Computed values

With HSE06, we obtain for CaBeAsF (space group P4/nmm) a calculated E_g^dir of 1.81 eV.
With r²SCAN, we obtain for the (10-1) facet of ordered Sr0.5Ca0.5O2 (space group C2) a surface energy γ of 0.51 J/m^2.
With r²SCAN, we obtain for NiSb3 (space group Im-3) a volumetric mass density of 7.26 g/cm3, an energy relative to competing phases of 15 meV atom⁻¹, an atomization energy per atom of 3.20 eV atom⁻¹ and a density of states at the Fermi energy of 0.63 per eV per atom.
Calculations on Cr3KO8 (space group C2/m) with HSE06 yield an E (HSE06) of 50 GPa, an elastic shear modulus μ at the HSE06 level of 20 GPa and a bulk modulus of 32 GPa.
With r²SCAN+U+rVV10, we obtain for V4O7 (tetravanadium heptoxide) (space group P-1) a volume per atom of 10.1 Å3/atom. In the lab, V4O7 (P-1) shows a volume of 10.04 Å³/atom (diffraction).
With r²SCAN, we obtain for the (101) facet of BaGaN7O2Si5 (space group P1) a surface energy γ of 2.01 J/m^2.
Calculations on zinc-blende GaBi (space group F-43m) with r²SCAN+D4 yield a volume per atom of 31.6 Å3/atom.
With r²SCAN, we obtain for the (111) facet of As3Be2Ge2P (space group C2) (remark: may be polar) a surface energy γ of 1.12 J/m^2.
Calculations on H8LaMg3 (space group Pm-3m) with r²SCAN yield a volumetric mass density of 2.87 g/cm3, an energy relative to competing phases of 121 meV atom⁻¹, an atomization energy per atom of 2.59 eV atom⁻¹ and a density of states at the Fermi energy of 0.09 per eV per atom.
With r²SCAN, we obtain for Cu4Hf3 (space group I4/mmm) (remark: the magnetic order is undecided) a maximum local magnetic moment of 0.13 μ_B, a μ_0M of 0.03 T and an absolute spin polarisation at the Fermi level of 2 %.
Calculations on monoclinic iron germanide with r²SCAN yield a formation energy from the elements of 0.03 eV atom⁻¹.
Calculations on H2Nb3 (space group C2/m) with r²SCAN yield a volume per atom of 11.9 Å3/atom.